WC run on ordered Cd₀.₆Zn₀.₄Se (space group Imm2) finished: calculated band gap = 0.60 eV; vs observed: Cd0.6Zn0.4Se (alloy, hexagonal wurtzite, P63mc): band gap 2.2 eV (film, 300 K, optical transmission)
r2SCAN+SOC run on Sr₂Pd₃CuBi₄ (space group P4̄m2) finished: density of states N(E) averaged over approximately EF ± 0.2 eV = 0.431 states/eV per atom